monoclinic Ca₄GdO(BO₃)₃ [Cm] by BEEF-vdW -> a 8.170 Å, lattice parameter b 16.235 Å, unit cell dimension c 3.596 Å, interaxial angle β 101.27 degrees; vs experimental value: a = 8.105, b = 16.032, c = 3.56 Å (295 K, powder XRD, on the paper's own axes)
tetragonal Ni₃P by revTPSS -> a 8.816 Å, unit cell dimension c 4.314 Å; vs experimental value: a = 8.956 Å (Ni3P type, XRD)
HoCoO3 [Pnma] by PBE0 -> a 5.373 Å, lattice parameter b 7.316 Å, unit cell dimension c 5.102 Å; vs experimental value: a = 5.416, b = 7.375, c = 5.144 Å (diffraction, on the paper's own axes)
orthorhombic Na₂ZnSn₂S₆ [Fdd2] by PBE+D3 -> a 12.975 Å, lattice parameter b 23.377 Å, unit cell dimension c 7.199 Å; vs experimental value: a = 12.951, b = 23.58, c = 7.285 Å (293 K, diffraction, on the paper's own axes)
triclinic La₄Cu₆MnS₁₀ [P1̄] by BEEF-vdW -> a 6.677 Å, lattice parameter b 7.365 Å, unit cell dimension c 8.900 Å, α 83.49 degrees, interaxial angle β 74.47 degrees, angle between the a and b axes 89.74 degrees
full-Heusler Mn₂VGa by HSEsol -> a 6.133 Å; vs experimental value: a = 5.895 Å (polycrystal, 295 K, neutron diffraction)
RbBa2P5O15 [Pc] by r2SCAN meta-GGA -> a 8.735 Å, lattice parameter b 7.351 Å, unit cell dimension c 13.969 Å, interaxial angle β 128.47 degrees
α-Ag₃VO₄ by optB86b-vdW -> a 9.953 Å, lattice parameter b 5.046 Å, unit cell dimension c 10.129 Å, interaxial angle β 115.19 degrees; vs experimental value: a = 10.176, b = 4.978, c = 10.214 Å (single crystal, 100 K, single-crystal X-ray diffraction, on the paper's own axes)